Calculated properties

At the HSE06 level, KTlI2 (space group R3m) (+3% uniaxial strain along [11-20]) shows a computed bandgap of 3.58 eV. At the HSE06 level, PrMn2Ge2 (space group I4/mmm) shows a spin polarisation near the Fermi level of -26.50 % and a highest spin magnetic moment among all atomic sites of 3.731 μB. Experimentally, it has an ordered moment of 3.23 μB (for Mn, 10 K, neutron diffraction). At the PET-OMat-S (machine-learned potential) level, LaSc2Al3 (space group P4/mmm) shows a B0 of 66 GPa. According to rev-vdW-DF2, Hf₂YN₃ (space group P3̄m1) has a ΔHf of -1.99 eV atom⁻¹. According to PET-OMAD-S (machine-learned potential), Al₂GaScN₄ (space group Cmmm) has a cell volume per atom of 9.4 Å3/atom. According to MACE-MPA-0 (machine-learned potential), PtMn₃ (space group P6₃/mmc) (keeping the Mn₃Pb lattice) (remark: without LO-TO splitting) has a top zone-centre optical mode of 220 cm^-1. According to SG4, Pd₈Pt₂NbTa (space group C2/m) has a D(E) averaged from about 0.4 eV below to about 0.4 eV above EF of 0.663 states/eV per atom. At the SevenNet-0 (machine-learned potential) level, Sb₄O₄TeS (space group Cmmm) shows a ΔHf of -0.80 eV atom⁻¹. At the HSE06 level, Ga₂InP₃ (space group I4̄m2) (+1.5% (001) biaxial strain) shows a computed direct gap Eg,dir of 1.951 eV. According to SevenNet-0 (machine-learned potential), CaAl4O7 (space group C2/c) has a cell volume per atom of 12.8 Å3/atom. Experimentally, it has a volume of 12.42 Å³/atom (295 K, diffraction). According to SG4, Sr2AgAl (space group P4/mmm) has a cell volume per atom of 29.2 Å3/atom. According to HSE06+BSE, CsRb2WO3F3 (space group R3) has a binding energy of the first direct exciton of 3.190 eV, a spectral position of the lowest-energy bright exciton of 4.366 eV and a refractive index at λ = 589 nm from the Bethe–Salpeter equation of 1.704. According to r2SCAN, ZnNiLa₂ (space group Amm2) (under 1.5 GPa pressure) has a D(E) averaged from about 0.2 eV below to about 0.2 eV above EF of 0.900 states/eV per atom and an avg. Fermi velocity vF of 2.530 10⁵ m/s. According to r2SCAN+D3(BJ), SnCl₃ (space group C2/m) has a cell volume per atom of 34.3 Å3/atom. According to r2SCAN, Rb₂TeBr₄I₂ (space group I4/m) has an ε(0) of 8.1. At the HSE06 level, Ga₂MnSO₃ (space group P1) (remark: not the ground state) shows a computed bandgap of 2.74 eV. According to PET-OMat-S (machine-learned potential), AlGaInN₃ (space group Pmm2) has a θD^el of 567.3 K. At the PBEsol level, antifluorite Na2Se (space group Fm-3m) shows a maximum zone-centre vibrational frequency of the computational cell of 226.7 cm^-1. According to M06-SX, CaBr₂ (space group Fm3̄m) has a computed direct gap Eg,dir of 5.270 eV. At the PBEsol level, TaScO₄ (space group I4̄m2) shows a B0 of 177 GPa. At the HSE06 level, PtS (space group P4₂/mmc) (under 9 GPa pressure) shows a computed direct gap Eg,dir of 1.897 eV. When PtS (tetragonal, B17, P42/mmc) at ambient pressure is measured, the optical gap is 0.8 eV (polycrystal). At the WC level, ZnPd₃ (space group Pm3̄m) (+1.5% (001) biaxial strain) shows a softest optical mode frequency at q = 0 (negative if unstable) of 128.8 cm^-1. At the PET-MAD-S 1.6 (machine-learned potential) level, CdSnS₂ (space group P3m1) (remark: without LO-TO splitting) shows a top zone-centre optical mode of 300 cm^-1. According to r2SCAN, GaNiCoHf (space group Imm2) has a computed bandgap of 0.00 eV.